KFeC6O6N3·4H2O (P2/c): theory against experiment

### Volume
| source | value | notes |
|---|---|---|
| r2SCAN+U+rVV10 | 10.21 Å³/atom | calculated |
| r2SCAN+rVV10 | 10.09 Å³/atom | calculated |
| experiment | 10.66 Å³/atom | 110 K, diffraction |